Calculated properties

BeNi₃Al₂, thin film exposing the (010) face, approx. thickness: 12 Å, orientation: {110} (parent cubic basis) / PBEsol / vacuum work function 4.71 eV
B1 titanium carbide, (001) surface, thickness t = 8.6 Å / r2SCAN / vacuum work function 4.43 eV; vs measured: work function = 3.8 eV ((001) face, experiment quoted from Oshima et al.)
ordered Mg₀.₂₅Zn₀.₇₅O in Amm2, (010) surface, thickness t = 4.0 Å / PBEsol+D3(BJ) / vacuum work function 5.62 eV
ordered PbS₀.₅Se₀.₅ in R3̄m, (112̄0) surface, thickness t = 6.4 Å / PBE / vacuum work function 4.29 eV
CoCu₂ in C2/m, (110) surface, thickness t = 4.7 Å / PBEsol / vacuum work function 4.36 eV
MnP-type PdGe in Pnma, (010) surface, 3.5 Å film / PBEsol / vacuum work function 4.79 eV
LaMnRuSi2 in I-4m2, (100) surface, 6.1 Å film / PBEsol / vacuum work function 3.88 eV
ordered Ta₀.₅Nb₁.₅VC₃ in C2/m, (100) surface, thickness t = 4.6 Å / r2SCAN / vacuum work function 4.20 eV
VSi₂ (vanadium disilicide), thin film exposing the (0001) face, ca. 11 Å thick, outermost vanadium exchanged for niobium / PBEsol (remark: doubtful) / vacuum work function 3.82 eV
Ti₂Ag in I4/mmm, (001) surface, thickness t = 6.0 Å / WC / vacuum work function 3.49 eV
TaWS4 in Cm, sheet, 2 layers / LDA / vacuum work function 6.15 eV
ordered BiSbSe₀.₅Te₂.₅, neutral tellurium on the bismuth site (next to 1 Se and 5 Te) in a sheet, supercell of 20 atoms / PBE / vacuum work function 4.64 eV
NiCu5 in P2/m, (001) surface, 18.7 Å film / PBE / vacuum work function 4.80 eV
Nb2AsP in Pc, (010) surface, 9.6 Å film / PBEsol / vacuum work function 4.01 eV
B2 CuZn, (110) surface, thickness t = 10.3 Å / PBEsol / vacuum work function 4.79 eV
WC-type molybdenum monocarbide, (112̄0) surface, thickness t = 8.8 Å / PBE / vacuum work function 4.25 eV; vs measured: MoC (phase not stated): work function = 3.8 eV